- MgCd3Zn4O8 (Pm): DFT (PBEsol) atomic volume 13.4 Å3/atom
- FeCoNi2B4 (Pmm2), Pmm2 order with 40% unlike pairs: DFT (PBE) atomic volume 8.0 Å3/atom
- rock salt AsIn: CHGNet 0.3.0 (machine-learned potential) atomic volume 23.6 Å3/atom; vs measured: AsIn (F-43m): volume 27.79 Å³/atom (diffraction)
- In2Ga2P3As (R3m): DFT (PBEsol) atomic volume 23.4 Å3/atom
- Hg7SSeTe5 (Cm), biaxially strained by -0.75% in the (001) plane: DFT-LDA atomic volume 31.1 Å3/atom
- NiAgCu2 (R-3m): DFT (PBEsol) atomic volume 12.5 Å3/atom
- CsLaS2 (R-3m): PBE+D3 atomic volume 32.7 Å3/atom
- Co2Fe3Ni (Cmmm), [100] axis strained uniaxially by +3%: EAM (force field) (remark: doubtful: it relaxed to a cell whose proportions differ from the given one's by over 8%) atomic volume 11.5 Å3/atom